Calculated properties

Calculations on titanium monosilicide [F-43m] with LDA yield a formation energy of 0.70 eV/atom. In the lab, TiSi (Pnma) shows a formation enthalpy of -39.2 kcal/mol (298 K). Calculations on Ge2MoSi4W2 [C2/m] with GGA-PBEsol yield a formation energy of -0.35 eV/atom. Calculations on CGeSiSn [P3m1] with LDA (remark: doubtful: it includes the strain energy of another functional's geometry) yield a formation energy of 0.43 eV/atom. With GGA-PBEsol, we obtain for ZnTi2P2Cl2 [Cm] a formation energy of -0.87 eV/atom. Calculations on wurtzite AlSb [P63mc] with r²SCAN yield a formation energy of -0.26 eV/atom. In the lab, AlSb (F-43m) shows a formation enthalpy of -50.4 kJ/mol (298 K). Calculations on TaTe4W [P-6m2] with r²SCAN (remark: doubtful: it includes the strain energy of another functional's geometry) yield a formation energy of -0.24 eV/atom. With GGA-PBE, we obtain for MnO6Pb2Ti [P4/mmm] (remark: doubtful: it includes the strain energy of another functional's geometry) a formation energy of -1.78 eV/atom. Calculations on Co4HfZrSi4 [C2/m] with PET-OMat-S (machine-learned potential) yield a formation energy of -0.78 eV/atom. Calculations on iridium ditelluride [Pnnm] with WC (remark: doubtful: it includes the strain energy of another functional's geometry) yield a formation energy of -0.24 eV/atom. With GGA-PBEsol, we obtain for NbSiC2 [R3m] a formation energy of 0.12 eV/atom. Calculations on YZnGaO4 [R3m] with GGA-PBE yield a formation energy of -2.33 eV/atom. Calculations on Ge3Pb [R3m] with PET-OMAD-S (machine-learned potential) yield a formation energy of 0.19 eV/atom. Calculations on InLi7O4 [C2/m] with SevenNet-l3i5 (machine-learned potential) yield a formation energy of -1.39 eV/atom. With MACE-MPA-0 (machine-learned potential), we obtain for MnCoPd [I4mm] (remark: doubtful: it relaxed to a cell whose proportions differ from the given one's by over 8%) a formation energy of 0.02 eV/atom. Calculations on Ag6SiMoO8 [R3] with GGA-PBE yield a formation energy of -1.05 eV/atom. With SevenNet-l3i5+D3(BJ) (machine-learned potential), we obtain for NaLiTa2Se6 [R32] a formation energy of -0.71 eV/atom. With GGA-PBE, we obtain for Al4PS3Sb [P-6m2] a formation energy of -0.33 eV/atom. Calculations on rock-salt lead selenide [Fm-3m] (relaxed from the rocksalt structure) with r2SCAN+rVV10 yield a formation energy of -0.68 eV/atom. Measurements on PbSe (Fm-3m) find a formation enthalpy of -0.5334 eV/atom. Calculations on B2 CoFe [Pm-3m] with rSCAN yield a formation energy of -0.22 eV/atom. Calculations on Sc3Zr2N3O4 [Immm] with LDA (remark: doubtful: it includes the strain energy of another functional's geometry) yield a formation energy of -2.64 eV/atom. With optB88-vdW, we obtain for AlTe8V4 [F-43m] (remark: doubtful: it includes the strain energy of another functional's geometry) a formation energy of -0.38 eV/atom. Calculations on MnZnAl4Te8 [C2] with GGA-PBEsol yield a formation energy of -0.33 eV/atom. Calculations on Cu2MoTi [P4mm] with GGA-PBEsol yield a formation energy of 0.10 eV/atom. With r²SCAN, we obtain for B3 magnesium oxide a formation energy of -2.89 eV/atom. When MgO (Fm-3m) is measured, the formation enthalpy is -601.7 kJ/mol, or -3.118 eV/atom (298 K, Kubaschewski thermochemical tables).